Simulation summary

crystal, space group, case, theory, remark, result, observed
B2 nickel monoaluminide, -, +1.5% biaxial strain in the (111) plane, EAM (force field), -, "energy relative to the unstrained cell 5.501 meV/atom; mean in-plane stress, positive in tension 5.033 GPa", -
Sn5Zn2O7, C2/m, -, PBEsol, -, electron effective mass 0.30 m_e, -
Al₂PtLi, "Fm3̄m, #225", -, PBEsol, -, volume 14 Å³/atom, volume = 13.44 Å³/atom (diffraction)
NbTiSi₄, "Pmma, #51", -1.5% biaxial strain in the (001) plane, PBEsol, -, "density of states within about 0.4 eV of the Fermi level 0.348 states/eV per atom; energy relative to the unstrained cell 8.046 meV/atom; mean in-plane stress, positive in tension -6.101 GPa", -
PtSnS₄, "P3m1, #156", -, HSE06, -, calculated band gap 1.7 eV, -
AlGaNSb, "R3m, #160", -, r2SCAN+D4, doubtful: it includes the strain energy of another functional's geometry, formation energy -0.2 eV/atom, -
Zr₂BiKO₆, "C2/m, #12", -, PBE, -, calculated band gap 3.0 eV, -
Ni₂PtFe, "R3̄m, #166", "+1% uniaxial strain along [0001], other dimensions held", SevenNet-l3i5 (machine-learned potential), -, "energy relative to the unstrained cell 1.198 meV/atom; uniaxial stress, positive in tension 2.954 GPa", -
In₅N₂P₃, "Imm2, #44", -, vdW-DF-cx, -, volume 22 Å³/atom, -
AgHF2, R-3m, -, PBEsol, -, bulk modulus 46 GPa, -
ZnPbSeTe, "P3m1, #156", -, PBE, -, formation energy -0.4 eV/atom, -
K2MnZnF6, P4/mmm, -, PBE+U, -, formation energy -2.9 eV/atom, -
platinum(IV) sulfide, "P3̄m1, #164", "+2% biaxial strain in the (0001) plane, other dimensions held", PBE+D3(BJ), -, mean distance to the nearest neighbour 2.412 Å; shortest distance from Pt to its first shell of neighbours 2.412 Å; longest distance from Pt to its first shell of neighbours 2.412 Å, -
AgZn₂Sr, "P4/mmm, #123", -, PET-OMat-S (machine-learned potential), -, bulk modulus 42 GPa, -
SnCuNi₂, "R3m, #160", -2% biaxial strain in the (0001) plane, SevenNet-0 (machine-learned potential), -, "energy relative to the unstrained cell 5.592 meV/atom; mean in-plane stress, positive in tension -3.413 GPa", -
AgLi₃Nd₂, "R3̄m, #166", +1% uniaxial strain along [0001], PBEsol, -, mean transverse strain -0.324 %, -
BiLi₂SbTe₄, "Pmma, #51", -, r2SCAN, -, formation energy -0.5 eV/atom, -
vacancy-ordered double perovskite cesium chloroplatinate, -, "+1.5% biaxial strain in the (001) plane, other dimensions held", PBEsol, -, electron effective mass 0.87 m_e, -
PbGePAs, R3m, at 4 GPa, PBE0, -, calculated band gap 0.9 eV, -
GeSc₂SeTe₃, "Imm2, #44", -, PBE, -, electron effective mass 0.47 m_e, -
MoWS₃Se, "Cm, #8", -, GW (G₀W₀@PBE), -, calculated band gap 1.4 eV, -
Sn2Ge3, Cm, "+2.25% biaxial strain in the (001) plane, other dimensions held", PET-MAD-S 1.6 (machine-learned potential), -, "energy relative to the unstrained cell 9.965 meV/atom; mean in-plane stress, positive in tension 2.446 GPa", -
Sn₂CuAg₅, "Pm, #6", -1.2% uniaxial strain along [001], PBE+D3, -, volume 18 Å³/atom, -
MoSeTe, "P3̄m1, #164", -, rev-vdW-DF2, -, density 7.323 g/cm³; mean distance to the nearest neighbour 2.611 Å, -